Computed values

Formula, Symmetry, System, Method, Result, experimental value
InAlP2, "Cm, no. 8", -, r2SCAN, calculated energy gap 1.9 eV, "In0.5Al0.5P (zincblende random alloy, F-43m): smallest direct gap 2.6 eV (film, low-temperature optical absorption)"
BaFe2S3, "Cmcm, no. 63", -, LDA, electronic DOS in a window of about ±0.4 eV centered on the Fermi energy 0.642 states/eV per atom, -
InGaO3, R-3, "(0001) surface, 9.4 Å film", PBE+D3(BJ), EA 4.5 eV, -
wurtzite MgTe, -, "Ga-on-Mg substitution, site fraction 1/18", mBJ, max. atomic spin moment m_s 0.255 Bohr magnetons, -